Computed values

formula & symmetry & case & theory & remark & result & measured \\
\hline
K4CuAgP2 & C2/m & +1% biaxial strain in the (100) plane & DFT (PBEsol) & - & electron effective mass m* 0.39 m_0 & - \\
La₂FeScO₆ & P4/mmm & at 20 GPa & DFT (PBEsol) & - & electronic DOS in a window of about ±0.2 eV centered on the Fermi energy 0.325 states/eV per atom; spin polarization P close to the Fermi level -79.74 % & - \\
scandium(III) nitride & Fm-3m & - & DFT (LDA) & - & electronic DOS in a window of about ±0.2 eV centered on the Fermi energy 0.036 states/eV per atom; G_Hill 175.4 GPa; Hill-averaged Young's modulus 419.1 GPa; elastic modulus C11 465.7 GPa; elastic modulus C12 110.5 GPa; elastic modulus C44 173.9 GPa & - \\
WCu & R-3m & -2.25% biaxial strain in the (0001) plane, other dimensions held & DFT (PBEsol) & - & average nearest-neighbor distance 2.617 Å; shortest bond length from Cu to its first coordination sphere 2.617 Å; longest Cu bond length in the first coordination shell 2.705 Å & - \\
ordered PtPdGe₀.₅Si₁.₅ & Pm & -4.5% biaxial strain in the (001) plane, other dimensions held & PET-OMAD-S (machine-learned potential) & - & E(ε) − E(0) 77.83 meV atom⁻¹; mean in-plane stress σ∥ (positive = tensile) -20.71 GPa & - \\
beta-YPS & - & -0.8% biaxial strain in the (100) plane & DFT (PBE) & - & longest Y bond length in the first coordination shell 2.325 Å; out-of-plane strain ε⊥ for the (100) orientation 0.663 % & - \\
LiBiO3 & R-3c & - & rSCAN & doubtful: it includes the strain energy of another functional's geometry & ΔHf -1.4 eV per atom & - \\
TlNbSn2 & P63mc & on the lattice of TlNbGe2 & DFT (PBEsol) & - & electronic DOS in a window of about ±0.2 eV centered on the Fermi energy 0.820 states/eV per atom & - \\
InBAl₂N₄ & P3m1 & - & DFT (PBE) & - & mean atomic volume 11 A^3/atom & - \\
ordered W₀.₅Mo₀.₅S₂ & P-6m2 & +2% biaxial strain in the (0001) plane, other dimensions held & GW (G0W0 from PBE) & - & theoretical electronic band gap 1.1 eV & unstrained W0.5Mo0.5S2 (alloy, P63/mmc): band gap = 1.4 eV (photoluminescence at ambient conditions) \\
ordered Zr₀.₅Ti₀.₅O₂ & I-4m2 & +1% uniaxial strain along [110] & rigid-ion Morse (force field) & - & E(ε) − E(0) 0.773 meV atom⁻¹; σ_uniaxial (tensile > 0) 1.929 GPa & - \\
NbSi₆C₇ & R3m & - & SevenNet-0 (machine-learned potential) & - & incompressibility 205 GPa & - \\
NbMoN₂ & P-3m1 & - & DFT (LDA) & - & electronic DOS in a window of about ±0.2 eV centered on the Fermi energy 0.374 states/eV per atom; average electron speed at the Fermi level 6.297 10⁵ m/s & - \\
Mn₂FeCo & P4/mmm & - & TPSS & doubtful: it includes the strain energy of another functional's geometry & ΔHf 0.0 eV per atom & - \\
Fe₂Co₂PdNi₃ & Pmm2 & +1% biaxial strain in the (001) plane & DFT (PBEsol) & - & longest Pd bond length in the first coordination shell 2.567 Å; out-of-plane strain ε⊥ for the (001) orientation -1.163 % & - \\
wurtzite ZnS & P63mc & - & HSE06@PBE & - & theoretical direct band gap 3.203 eV & band gap = 3.91 eV (2H, 2 K, gap at Gamma) \\
Hf7CN6 & R-3m & -1% biaxial strain in the (0001) plane & DFT (r2SCAN) & - & mean atomic volume 11 A^3/atom & - \\
RbAgCl2 & P-3m1 & - & DFT (PBEsol) & without LO-TO splitting & highest-frequency Γ mode without LO–TO splitting 184 cm⁻¹ & - \\
Heusler VCo₂Sn & - & - & DFT (PBEsol) & - & incompressibility 197 GPa & - \\
GaAlSb2 & P3m1 & -1.5% biaxial strain in the (11-20) plane & DFT (PBE) & - & out-of-plane strain ε⊥ for the (11-20) orientation 0.971 % & - \\
Al₇PAs₅Sb & Cm & on the lattice of Ga7PAs5Sb & DFT (LDA) & - & theoretical direct band gap 0.852 eV & - \\
In₂BAlN₄ & I-4 & - & LAK & - & electron effective mass m* 0.24 m_0 & - \\
CrWN₂ & Pmm2 & - & DFT (PBE) & doubtful & longest N bond length in the first coordination shell 2.145 Å & - \\
SnSi2O6 & C222 & +0.8% biaxial strain in the (001) plane & rigid-ion Morse (force field) & - & E(ε) − E(0) 0.635 meV atom⁻¹; mean in-plane stress σ∥ (positive = tensile) 0.753 GPa & - \\